Simulation summary

PET-MAD-S 1.6 (machine-learned potential) gives zinc blende aluminium phosphide (biaxial ε$_∥$ = +2%, (001) plane) a mean lattice thermal conductivity at 300 K of 106.8 W/(m K), a lattice thermal conductivity across the c axis at 300 K of 108.5 W/(m K), a lattice thermal conductivity along the c axis at 300 K of 103.5 W/(m K) and a mean lattice thermal conductivity at 300 K with a single isotope of each element of 106.8 W/(m K). In the lab, unstrained AlP (sphalerite, F-43m) shows a thermal conductivity of 92 W/(m K) (300 K). In the lab, unstrained AlP (zincblende, F-43m) shows a thermal conductivity of 0.9 W/(cm K) and a thermal conductivity of 90 W/(m K) (298 K).

DFT (PBE) predicts that B1 cesium fluoride (under 1 GPa pressure) has a mean electron effective mass of 0.42 electron masses.

DFT (PBEsol) gives ordered Mg$_{0.5}$Hg$_{0.5}$S (P-4m2) an elastic constant C13 of 51.66 GPa, an elastic constant C33 of 64.85 GPa, an elastic constant C44 of 24.03 GPa, a Poisson's ratio (Hill average) of 0.371, a longitudinal speed of sound in a polycrystal of 3.998 km/s and a transverse speed of sound in a polycrystal of 1.809 km/s.

MEAM (force field) gives Co$_3$NiAl$_4$ (Im-3m) an energy of mixing from NiAl and CoAl in the Pm-3m structure of 57.18 meV/atom.

DFT (PBEsol) gives SnGe (Pmma) a shear modulus (Hill average) of 27.45 GPa, a Young's modulus (Hill average) of 70.05 GPa, a Poisson's ratio (Hill average) of 0.276, a Vickers hardness (empirical estimate) of 4.145 GPa, a longitudinal speed of sound in a polycrystal of 3.992 km/s and a transverse speed of sound in a polycrystal of 2.220 km/s.

DFT (LDA) predicts that KCuTe (P4/nmm) has a mean electron effective mass of 0.31 electron masses.

DFT (PBEsol) predicts that gamma-titanium aluminide (P4/mmm) (-1.6% strain applied along the [110] axis) has a resistivity at 300 K of 19.9 μΩ cm. Measurements on unstrained TiAl (phase not stated) find a resistivity of 48.5 μΩ cm (fused sample).

DFT (r2SCAN) predicts that 2H-silicon carbide (wurtzite starting geometry) has a formation energy of -0.36 eV per atom. Experiment gives SiC (phase not stated) a formation enthalpy of -65.3 kJ/mol (298 K).

PET-OMAD-S (machine-learned potential) gives OsO2 (P42/mnm) (at 15 GPa) a volume of 10.0 Å³ per atom. When OsO2 (P42/mnm) at ambient pressure is measured, the volume is 10.75 Å³/atom (diffraction).

DFT (PBEsol) gives B20 CoSi (P213) a bulk modulus of 242 GPa. In the lab, it shows a bulk modulus of 207 GPa.

DFT (PBEsol) gives rutile SnO2 (P42/mnm) a lowest optical phonon at the zone centre (negative if imaginary) of 101.8 cm⁻¹, a mean lattice thermal conductivity at 300 K of 36.23 W/(m K), a lattice thermal conductivity across the c axis at 300 K of 30.31 W/(m K), a lattice thermal conductivity along the c axis at 300 K of 48.06 W/(m K) and a mean lattice thermal conductivity at 300 K with a single isotope of each element of 38.13 W/(m K). As measured, SnO2 (P42/mnm) has a thermal conductivity of 30.3 W/(m K) (ceramic, 311 K, 98% SnO2, bulk density 6.62 g/cm3), a thermal conductivity of 55 W/(m K) (rutile, in the basal plane) and a thermal conductivity of 98 W/(m K) (along c, 300 K).

DFT (PBEsol) predicts that zinc-blende GaAs (F-43m) (-2% biaxial strain in the (001) plane) has a transverse speed of sound in a polycrystal of 2.835 km/s and an elastic Debye temperature of 333.9 K. As measured, unstrained GaAs (F-43m) has a transverse speed of sound of 3.35 km/s (single crystal, 300 K, piezoelectrically active shear mode). As measured, unstrained GaAs (zincblende, F-43m) has a Debye temperature of 346 K (from elastic constants).

revPBE gives cubic boron arsenide (F-43m) a mean electron effective mass of 0.29 electron masses.

GFN1-xTB (tight binding) gives Ti3HfCN3 (P4mm) a bulk modulus of 226 GPa.

WC gives AgCuSn$_2$ (P-3m1) a volume of 20.4 Å³ per atom.

DFT (PBEsol) predicts that AlB2N2P (I-4m2) has a hole mass (harmonic mean over directions) of 0.369 m_e, a shear modulus (Hill average) of 165.8 GPa, a Young's modulus (Hill average) of 396.4 GPa, an elastic constant C11 of 469.4 GPa and an elastic constant C12 of 34.05 GPa.